Ga2 O9 Sb2 V2 (Pbam, orthorhombic); PBE+U; formation energy -2.19 eV/atom
SnPbZr2O6 (Pmm2); MACE-MPA-0 (machine-learned potential); volume 15.2 Å³/atom
Mg2OsH6 (Fm-3m), +3% biaxial strain in the (111) plane, other dimensions held; HSE06@PBE; computed band gap 4.52 eV
rutile-type ZrO2; DFT (PBEsol); volume 12.7 Å³/atom; vs measured: ZrO2 (P21/c): volume 11.74 Å³/atom (diffraction)
Mn6AlGe (P4/mmm); DFT (PBE) (remark: not the ground state); net magnetic moment 1.29 μB/atom
Hf1 O8 Ti3 (C2/m, monoclinic), under uniaxial strain of -1.5% in the [001] direction; DFT (PBE); volume 11.1 Å³/atom
Hf1 Mo1 Na2 O6 (R3, rhombohedral), under uniaxial strain of +0.5% in the [1-100] direction; DFT (PBEsol) (remark: doubtful); hole mass (harmonic mean over directions) 3.759 m_e
As1 Au3 S3 (R3c, rhombohedral); DFT (PBE) (remark: doubtful: it includes the strain energy of another functional's geometry); formation energy -0.04 eV/atom
Bi1 Na1 Te2 (I4_1/amd, tetragonal); DFT (PBEsol); formation energy -0.48 eV/atom
Y2In2AlN5 (Imm2), at 3 GPa; DFT-LDA; computed band gap 1.41 eV
B4 Ca1 Cd1 H16 (Cmm2, orthorhombic); DFT (PBEsol) (remark: doubtful); hole mass (harmonic mean over directions) 3.190 m_e
S4 Sn1 V1 (P2/m, monoclinic); DFT (PBE); net magnetic moment 0.13 μB/atom
O4 Ti1 Zr1 (I-4m2, tetragonal), under uniaxial strain of +3% in the [001] direction; rigid-ion Morse (force field) (remark: without LO-TO splitting); highest zone-center phonon frequency 945 cm-1; vs measured: unstrained O4 Ti1 Zr1 (zirconium titanate, Zr/Ti disordered, Pbcn): highest zone-centre phonon 790 cm⁻¹ (powder, Raman spectroscopy)
SnTe (Cmcm); rev-vdW-DF2 (remark: doubtful); density of states within about 0.2 eV of the Fermi level 0.033 states/eV per atom
Ge2 Nb1 Si2 Ti1 (F222, orthorhombic), under uniaxial strain of -2% in the [010] direction; DFT (PBEsol); longest distance from Ge to its first shell of neighbours 2.833 Å; mean transverse strain 0.197 %
L12 Fe3Pt (Pm-3m, cubic), under an applied pressure of 3 GPa; DFT (PBE) (remark: without LO-TO splitting); highest zone-center phonon frequency 280 cm-1
Ag2 Nb1 O6 V1 (R3, rhombohedral), cell parameters taken from Ag2TaNbO6; optB88-vdW (remark: doubtful); hole mass (harmonic mean over directions) 2.816 m_e
rhombohedral double perovskite Ba2BiTaO6; r2SCAN meta-GGA; computed smallest direct gap 2.895 eV; vs measured: Ba2BiTaO6 (R-3): band gap 3.2 eV (film, 40 nm, optical absorption)
TiS2 (I-42d), at 1 GPa; DFT (PBEsol); volume 22.9 Å³/atom; vs measured: TiS2 (C2/m) at ambient pressure: volume 39.12 Å³/atom (diffraction)
Mg1 Se4 Zn3 (Pmm2, orthorhombic); DFT (PBE) (remark: without LO-TO splitting); highest zone-center phonon frequency 292 cm-1
Ca4 P1 S8 Ta1 (C2/m, monoclinic); SevenNet-l3i5 (machine-learned potential); formation energy -1.26 eV/atom
Cd1 Pb2 Te3 (P-3m1, trigonal); DFT (PBE); lattice constant a 4.546 Å; lattice constant c 11.09 Å; density 7.609 g/cm³; mean distance to the nearest neighbour 3.177 Å
Bi3 S6 Sb1, isolated sheet; DFT (PBE) (remark: doubtful); ionization energy 6.24 eV
wurtzite LiF (P63mc), +1% biaxial strain in the (0001) plane; DFT (PBEsol); lattice constant a 3.128 Å; lattice constant c 4.732 Å; density 2.148 g/cm³; mean distance to the nearest neighbour 1.870 Å; shortest distance from Li to its first shell of neighbours 1.870 Å; longest distance from Li to its first shell of neighbours 1.880 Å; vs measured: unstrained LiF (rock-salt, Fm-3m): density 2.6 g/cm³
Sb10 Te3 (R-3m, rhombohedral), biaxial ε∥ = -3%, (0001) plane; DFT (PBEsol); lattice constant a 4.186 Å; lattice constant c 76.42 Å; density 6.874 g/cm³; mean distance to the nearest neighbour 2.950 Å; shortest distance from Te to its first shell of neighbours 2.997 Å; longest distance from Te to its first shell of neighbours 3.401 Å; vs measured: unstrained Sb10 Te3 (R-3m): a = 4.289, c = 75.51 Å (293 K, diffraction)
Bh CoPt (P-6m2), at 2 GPa; LAK; net magnetic moment 1.20 μB/atom; vs measured: CoPt (tetragonal, P4/mmm) at ambient pressure: saturation moment per atom 1.18 μB (low temperature)
rutile-type CrO2; PBEsol+U; density of states within about 0.2 eV of the Fermi level 0.133 states/eV per atom; spin polarisation near the Fermi level 100 %; largest spin moment on one atom 2.337 μB
In2TeSe (R3m); PBE+D3(BJ); lattice constant a 4.190 Å; lattice constant c 25.44 Å; density 5.618 g/cm³; mean distance to the nearest neighbour 2.755 Å
Hf1 O3 Zn1 (R3c, rhombohedral), +2% biaxial strain parallel to (11-20), zero out-of-plane strain; DFT (PBEsol) (remark: doubtful: a control may not isolate what it is meant to, or may not be quite as described); computed band gap 3.27 eV
hcp Al (P6_3/mmc, hexagonal), biaxial ε∥ = +0.5%, (0001) plane; DFT (PBE); lowest optical phonon at the zone centre (negative if imaginary) 136.0 cm⁻¹
Al2 Ni1 Pt1 (Pmn2_1, orthorhombic), biaxial ε∥ = -2%, (100) plane; DFT (PBEsol); lattice constant a 4.191 Å; lattice constant b 5.030 Å; lattice constant c 5.042 Å; density 9.616 g/cm³; mean distance to the nearest neighbour 2.461 Å; shortest distance from Pt to its first shell of neighbours 2.490 Å
Ge3 N8 Si3 (C2, monoclinic); DFT (PBE) (remark: doubtful); hole mass (harmonic mean over directions) 1.422 m_e